Simulation summary

Within r²SCAN, TaLiO3 (space group Cmmm, orthorhombic) is found to have a V/N of 13 Å³/atom. When TaLiO3 (R3c) is measured, the volume is 10.57 Å³/atom (293 K, diffraction).
ordered ScAs0.75Sb0.25 (space group Cmmm, orthorhombic) was studied in PBEsol, where its unit-cell parameter a equals 7.824 Å, its unit-cell edge length b equals 11.04 Å, its c-axis lattice parameter equals 3.889 Å, its theoretical density equals 5.205 g/cc and its average distance from each atom to its closest neighbor equals 2.721 Å.
Within HSE06, Co2SbAsS2 (space group P2_1, monoclinic) (uniaxially strained by +3% along [001]) is found to have a V/N of 16 Å³/atom.
GeCu2O4 (space group C2/c) (+2.4% uniaxial strain along [100]) was studied in r2SCAN+D3(BJ), where its largest local spin magnetic moment μ_spin equals 0.688 μB. Measurements on unstrained GeCu2O4 (I41/amd) find an ordered moment of 0.89 μB (for Cu, 2 K, neutron powder diffraction).
ordered MgS0.25Se0.75 (space group Pm-3m, cubic) (uniaxially strained by -1% along [001]) was studied in HSE06, where its calculated Eg^dir equals 2.786 eV.
Within MACE-MPA-0 (machine-learned potential), In3N2As (space group P3m1, trigonal) (remark: without LO-TO splitting) is found to have an ω_max(Γ) of 509 cm⁻¹.
HfZr3CN2 (space group Imm2) was studied in r²SCAN, where its EPC constant λ equals 0.904 and its mean free path le of conduction electrons at 300 K equals 2.571 nm.
Lu2O2S (space group P6_3/mmc, hexagonal) was studied in sX-LDA, where its calculated Eg^dir equals 3.598 eV. Measurements on Lu2O2S (P-3m1) find an optical gap of 4.48 eV (at an unstated temperature, by diffuse reflectance, on a powder).
Within HSE06, SnHf3 (space group P6_3/mmc, hexagonal) is found to have a lowest q = 0 optical phonon frequency ν_opt (minus sign if imaginary) of 50.28 cm⁻¹.
Within r²SCAN, NbSiBi (space group P4/nmm) is found to have a lowest q = 0 optical phonon frequency ν_opt (minus sign if imaginary) of 82.08 cm⁻¹.
Al2Y6N (space group Fm-3m, cubic) was studied in PBEsol, where its Poisson's ratio νH in the Hill approximation equals 0.220, its longitudinal acoustic velocity (polycrystalline average) equals 5.223 km/s, its polycrystalline shear wave velocity equals 3.129 km/s and its Debye temperature derived from elastic moduli equals 358.6 K.
InY2CaO (space group P4/mmm, tetragonal) was studied in SevenNet-0 (machine-learned potential), where its shear modulus (VRH average) equals 33.28 GPa, its Young's modulus (Voigt–Reuss–Hill average) equals 86.26 GPa, its C11 equals 132.8 GPa, its C12 equals 60.49 GPa, its C13 equals 38.94 GPa and its C33 equals 103.3 GPa.